Simulation summary

We ran Hartree-Fock on As3Be2PSi2 in C2 and found that its calculated band gap is 7.05 eV. When Ag2LaSn2Sr in P-3m1 is calculated with optB86b-vdW, the calculated band gap is 0.00 eV. When Hf2Si4TiW in Pmm2 (lattice parameters set to Nb2WTiSi4 values) is calculated with HSE12, the calculated band gap is 0.00 eV. We ran HSE on wurtzite magnesium selenide in P63mc (+1.5% equibiaxial strain in (11-20)) and found that its calculated band gap is 3.54 eV. Measurements on unstrained MgSe (zinc blende, F-43m) find a band gap of 4.05 eV (300 K). We ran LDA+U on ordered Mg0.2Cd0.8Se in R3m and found that its calculated band gap is 0.57 eV. We ran GGA-PBEsol on BaIrO6Pd in P312 (-1.6% equibiaxial strain in (0001)) and found that its calculated band gap is 0.00 eV. We ran r²SCAN+SOC on C2Ge3Pb3 in Pmm2 and found that its calculated band gap is 0.00 eV. We ran PBEsol+DMFT on Nb2WB6 in R-3m and found that its calculated band gap is 0.00 eV. We ran LDA on C2GeN2S2 in P-1 (lattice parameters set to SnC2N2S2 values) and found that its calculated band gap is 1.98 eV. We ran r²SCAN on NiPdSn in I4/mmm and found that its calculated band gap is 0.00 eV. When Ba2Sb in I4/mmm (uniaxial strain ε = -1% along [110]) is calculated with HSE03, the calculated band gap is 0.00 eV. We ran HSE on ordered In0.4Ga0.6N in R3m and found that its calculated band gap is 1.29 eV. In experiments on In0.4Ga0.6N (alloy, P63mc), the band gap is 2.05 eV (film, optical transmission). We ran HSE on Al3BP4 in Amm2 (lattice parameters set to Ga3BP4 values) and found that its calculated band gap is 1.69 eV. When YPd6Al in P4/mmm is calculated with r²SCAN+rVV10, the calculated band gap is 0.00 eV. We ran GGA-PBEsol on half-Heusler GeHfPt in F-43m (biaxially strained by +2.4% in the (111) plane, cell otherwise fixed) and found that its calculated band gap is 0.75 eV. When Mo6Ta in R-3m is calculated with LDA, the calculated band gap is 0.00 eV.